Calculated properties

When TiMoGe (space group Pnma) is calculated with GGA-PBEsol, the calculated bandgap is 0.00 eV.

When Nb2MoO8 (space group Cmm2) is calculated with r²SCAN, the calculated bandgap is 1.62 eV.

When Nb4ZrFe5 (space group P4/mmm, no. 123) (external pressure of 6 GPa) is calculated with HSE, the calculated bandgap is 0.00 eV.

Measurements on C18H10Cl2O2S2 (P-1) find an optical gap of 2.08 eV (295 K, optical spectroscopy). We ran evGW0@PBEsol on C18H10Cl2O2S2 (space group P-1, no. 2) and found that its calculated bandgap is 3.11 eV.